1. NaAlSe₂O₈ [C2/m, monoclinic]: DFT (r2SCAN) (remark: without LO-TO splitting) maximum zone-center phonon frequency (no LO-TO splitting) 997 1/cm
2. YSbV2O8 [P2]: DFT-PBEsol (remark: doubtful) hole effective mass (harmonic mean over directions) 1.870 m₀
3. CdP2 [I4122]: hybrid DFT (HSE06) computed minimum direct energy gap 2.187 eV; vs experiment: CdP2 (P43212): band gap 2.06 eV (single crystal, 300 K)
4. ordered Sn₀.₃₇₅Si₀.₆₂₅ [R3m, rhombohedral], fixed Ge₃Si₅ cell: DFT (r2SCAN) N(E) within ~0.2 eV of EF 0.198 states/eV per atom
5. K2NaBi [F-43m], on the lattice of K2NaSb: hybrid DFT (HSE06) computed minimum direct energy gap 0.770 eV
6. ScGe₂TaO₆ [Amm2, orthorhombic]: DFT (r2SCAN) B0 107 GPa
7. Ba2ZnSeO6 [Fm-3m]: hybrid DFT (HSE06) formation enthalpy -1.8 eV atom⁻¹
8. stannite copper cadmium tin selenide: DFT (r2SCAN) volume per atom 25 A^3/atom; vs experiment: volume 24.26 Å³/atom (diffraction)
9. ZnIr2Ga [Fm-3m]: MACE-MPA-0 (machine-learned potential) volume per atom 14 A^3/atom
10. Al4TiO8 [C2/m]: HSEsol Debye temperature from elastic wave velocities 833.0 K
11. Sc₂AgSn [Fm3̄m, cubic]: DFT (r2SCAN) N(E) within ~0.2 eV of EF 1.012 states/eV per atom, average electron speed at the Fermi level 2.049 10⁵ m/s, arithmetic mean of the Voigt and Reuss shear moduli 29.27 GPa, polycrystalline Young's modulus (Hill) 78.64 GPa, single-crystal elastic constant C11 98.48 GPa, single-crystal elastic constant C12 76.33 GPa
12. YTlSe₂ [P6₃/mmc, hexagonal]: DFT-PBEsol B0 45 GPa